Compound  Symmetry  System  Theory  Remark  Result  observed
MgCa2TeO6  No. 225  -  DFT-r2SCAN  -  electron band mass 0.41 m_0  -
NaCsGeF6  F-43m  -  PET-MAD-S 1.6 (machine-learned potential)  without LO-TO splitting  highest-frequency Γ mode without LO–TO splitting 582 cm⁻¹  -
Li2ScBiS4  C2/m  -  DFT (LDA)  doubtful  electron band mass 0.94 m_0  -
AgTaO3  Pm-3m  -  PET-OMat-S (machine-learned potential)  -  volume 13 Å³/atom  AgTaO3 (R3c): volume = 12.10 Å³/atom (diffraction)
MgI2O6  No. 143  (0001) in-plane biaxial strain of -1.6%  PBE+D3(BJ)  -  εzz (z normal to the (0001) plane) 2.128 %  -
CsCu2Cl3  No. 63  at the lattice parameters of CsCu2Br3  GLLB-SC  -  calculated minimum direct band gap 4.809 eV  -
InNbO2S2  No. 4  (001) in-plane biaxial strain of +0.8%  HSE06@PBE  -  calculated minimum direct band gap 2.980 eV  -
ordered ZnSi0.5Ge0.5P2  No. 7  -  MACE-MPA-0 (machine-learned potential)  -  bulk modulus K 81 GPa  -